## CaSnS3 in R-3
HSE results
calculated band gap: 2.74 eV
experimental value: CaSnS3 (orthorhombic, Pnma): band gap 1.72 eV (film)

## ScBe2B2C in I4/mmm, spin polarisation off
r²SCAN results
volume per atom: 9.4 Å3/atom

## CuAu-ordered GaAlAs2 in P-4m2
r²SCAN+rVV10 results
ρ_calc: 4.53 g/cm3
E_hull (compound itself excluded from the hull): 4 meV/atom
cohesive energy: 3.74 eV/atom

## MoTcAl2Si2 in P4mm
r²SCAN results
ρ_calc: 6.08 g/cm3
cohesive energy: 5.23 eV/atom
DOS at EF: 0.481 per eV per atom

## GeS2 in Pbam
r²SCAN results
volume per atom: 24.5 Å3/atom
experimental value: GeS2 (I-42d): volume 22.88 Å³/atom (diffraction)

## Pt3Te2 in R-3m
vdW-DF-cx results
magnetic moment per atom: 0.00 μ_B/atom

## LiCa2NS in P4/mmm, gap: own, wavelength: 589, thickness: 500
r²SCAN results
calculated energy of the absorption threshold above the fundamental gap: 0.18 eV
calculated Kane energy parameter of the lowest vertical band-to-band transition: 1.00 eV
n(589 nm): 2.51
birefringence (λ = 589 nm): 0.207

## SrGa2S4 in I-4
r²SCAN results
volume per atom: 24.5 Å3/atom

## Nd3HfSb5 in P6_3/mcm
r²SCAN+rVV10 results
maximum directional plasma frequency ωp,max: 4.94 eV
ħω_p,max − ħω_p,min: 3.05 eV

## Li3CaHg2 in P6/mmm
GGA-PBEsol results
volume per atom: 20.7 Å3/atom

## SrMg3Tl in I4mm
r²SCAN, from the optical spectrum results
plasma frequency of the conduction electrons: 5.43 eV

## Mg5Rh8As3 in Pm-3m
r²SCAN results
magnetic moment per atom: 0.00 μ_B/atom

## Sr2Mg2AuP3 in P6_3/mmc
r²SCAN results
formation energy per atom: -1.11 eV/atom

## Co2Ir7C in P-3m1
r²SCAN results
volume per atom: 12.6 Å3/atom

## InSeCl in Pmmn
r²SCAN+rVV10 results
volume per atom: 25.8 Å3/atom

## Dy2Tl5In in Amm2
r²SCAN results
ρ_calc: 11.61 g/cm3
E_hull (compound itself excluded from the hull): 69 meV/atom
DOS at EF: 0.41 per eV per atom

## rock salt KI
DD-r²SCANH with spin-orbit coupling results
calculated band gap: 6.32 eV
experimental value: band gap 6.0 eV (rocksalt)

## Li2BaTe2 in I4/mmm
r²SCAN results
formation energy per atom: -1.53 eV/atom

## Sc2TcAu in P4/mmm
r²SCAN results
electron-phonon resistivity at 300 K along the direction of highest conductivity: 9.74 μΩ·cm
ratio of the largest to the smallest principal resistivity: 1.81
r2SCAN electron-phonon resistivity at 77 K in the Ziman approximation: 2.17 μΩ·cm
temperature coefficient of resistivity (TCR) due to electron-phonon scattering at 300 K, calculated with r2SCAN: 0.364 % per K
Drude momentum relaxation time at T = 300 K calculated with r²SCAN: 18.6 fs
intraband plasma energy at the r2SCAN level: 4.35 eV

## Ba15SrTi16O48 in R3m
r²SCAN+rVV10 results
ρ_calc: 5.81 g/cm3
E_hull (compound itself excluded from the hull): 90 meV/atom
cohesive energy: 6.54 eV/atom

## SrGa2Si2 in I4/mmm
r²SCAN results
ρ_calc: 4.61 g/cm3
cohesive energy: 3.62 eV/atom
DOS at EF: 0.305 per eV per atom

## LiTi3N4 in C2/m
r²SCAN results
volume per atom: 9.3 Å3/atom

## In4S3 in Pnnm
r²SCAN results
ρ_calc: 5.05 g/cm3
E_hull (compound itself excluded from the hull): 17 meV/atom
cohesive energy: 3.23 eV/atom

## rock salt LiH
HSE results
calculated minimum direct energy gap: 3.99 eV

## NaGaPb2 in C222_1
r²SCAN+rVV10 results
magnetic moment per atom: 0.00 μ_B/atom

## PbLaAuF8 in I-4
r²SCAN results
ρ_calc: 4.94 g/cm3
cohesive energy: 4.18 eV/atom

## NH4GeH2Cl in P-1
r²SCAN+rVV10 results
ρ_calc: 2.12 g/cm3
E_hull (compound itself excluded from the hull): 60 meV/atom
cohesive energy: 3.10 eV/atom

## H5O2F in P2_1
r²SCAN+rVV10 results
volume per atom: 9.2 Å3/atom

## TeCl3F3 in R3
r²SCAN+D4 results
formation energy per atom: -1.39 eV/atom

## NbAg4S2 in P321
r²SCAN+rVV10 results
formation energy per atom: -0.52 eV/atom

## Zr2Cu in I4/mcm
anisotropic Eliashberg theory in PBEsol results
critical temperature within the anisotropic Migdal–Eliashberg formalism: 14.8 K
experimental value: Zr2Cu (I4/mmm): superconducting temperature 1 K

## Rb2CdCl2F2 in I4/mmm
HSE results
calculated minimum direct energy gap: 5.62 eV